Computed values

## TiIrCu (I4mm), on the lattice of TiNiCu
HSE06 results
density of electronic states g(E) within roughly 0.2 eV on either side of the Fermi level: 0.110 states/eV per atom

## Sc<sub>2</sub>HfTe<sub>4</sub> (Cmmm)
rev-vdW-DF2 results
density of electronic states g(E) within roughly 0.2 eV on either side of the Fermi level: 0.598 states/eV per atom

## Ti<sub>3</sub>NbGa<sub>2</sub>N<sub>2</sub> (P3m1)
BEEF-vdW results
density of electronic states g(E) within roughly 0.2 eV on either side of the Fermi level: 0.517 states/eV per atom

## platinum (Pt), +1.5% (111) biaxial strain
optB86b-vdW results
density of electronic states g(E) within roughly 0.2 eV on either side of the Fermi level: 1.836 states/eV per atom
average band velocity magnitude at E<sub>F</sub>: 4.113 10⁵ m/s
Drude plasma energy ħω_p averaged over directions: 8.655 eV
intraband plasma frequency ω<sub>p</sub> (E ∥ ab): 8.456 eV
free-carrier plasma energy in the c direction: 9.039 eV
directionally averaged resistivity–mean free path product: 3.631 10⁻¹⁶ Ω m²
experimental value: unstrained Pt (Fm-3m): plasma energy 6.6 eV (300 K, infrared Drude fit), plasma energy 5.15 eV (Drude fit by eye to infrared optical constants)